formula & space group & experiment & theory & remark & cell volume per atom [Å3/atom] \\
\hline
FeS (iron sulfide) & Fm$\bar{3}$m & FeS (P-62c): volume = 15.10 Å³/atom (diffraction) & PBE+D2 & not the ground state & 14.0 \\